Computed values

According to PET-OMat-S (machine-learned potential), monoclinic Sc2BiFeO6 (scandium bismuth iron oxide) (space group Cm, #8) has a volume per atom of 18.0 Å³/atom.
According to PET-MAD-S 1.6 (machine-learned potential), NaLiCl2 (space group P4/mmm) (-4.5% biaxial strain in the (001) plane) has a volume per atom of 18.3 Å³/atom.
According to vdW-DF-cx, ZrTi3Si4 (space group Pm) has a volume per atom of 15.5 Å³/atom.
At the DFT (r2SCAN) level, TiW3 (space group C2/m) (+1% uniaxial strain along [010]) shows a volume per atom of 16.0 Å³/atom.
At the DFT-PBEsol level, CsSnIBr2 (space group P4/mmm) (+2% uniaxial strain along [110]) shows a volume per atom of 41.6 Å³/atom.
At the MACE-MPA-0 (machine-learned potential) level, orthorhombic Zr4O7Se (space group Pmm2, #25) shows a volume per atom of 14.1 Å³/atom.
At the DFT-PBEsol level, rhombohedral Li2I3 (lithium iodide) (space group R-3c, #167) (at a pressure of 8 GPa) shows a volume per atom of 22.7 Å³/atom.
According to DFT-PBEsol, A-type scandium(III) oxide (uniaxially strained by +3.6% along [11-20]) has a volume per atom of 10.9 Å³/atom. In experiments on unstrained Sc2O3 (Ia-3), the volume is 11.89 Å³/atom (296 K, diffraction).
According to PET-OMAD-S (machine-learned potential), monoclinic PtPd2NiSi4 (platinum palladium nickel silicide) (space group Pm, #6) (uniaxially strained by +1% along [010]) has a volume per atom of 14.0 Å³/atom.
At the GFN1-xTB (tight binding) level, rock salt indium(III) nitride (under biaxial strain of -2.25% in the (001) plane) shows a volume per atom of 13.8 Å³/atom. Experiment gives unstrained InN (P63mc) a volume of 15.39 Å³/atom (diffraction).
According to PET-OMAD-S (machine-learned potential), rhombohedral MgIrAs2 (magnesium iridium arsenide) (space group R3m, #160) has a volume per atom of 23.2 Å³/atom.
According to r2SCAN+D3(BJ), cuprous bromide-IV (under biaxial strain of +1.5% in the (001) plane) has a volume per atom of 21.4 Å³/atom. Experimentally, unstrained CuBr (F-43m) has a volume of 23.09 Å³/atom (diffraction).
According to vdW-DF, rhombohedral LaAlO3 (space group R-3c) (+2% uniaxial strain along [0001]) has a volume per atom of 11.7 Å³/atom. Experiment gives unstrained LaAlO3 (R-3c) a volume of 11.05 Å³/atom (diffraction).
According to PET-MAD-S 1.6 (machine-learned potential), orthorhombic NbWTi2O8 (niobium tungsten titanium oxide) (space group Imm2, #44) (uniaxially strained by -1% along [010]) has a volume per atom of 10.9 Å³/atom.
At the DFT-PBE level, hcp zinc (space group P6_3/mmc, #194) shows a volume per atom of 13.7 Å³/atom. In experiments on Zn (P63/mmc), the volume is 15.21 Å³/atom (diffraction).
According to DFT (r2SCAN), orthorhombic Ti-Nb-Co compound Ti2NbCo9 (space group Cmmm, #65) (uniaxially strained by +1.2% along [100]) has a volume per atom of 11.4 Å³/atom.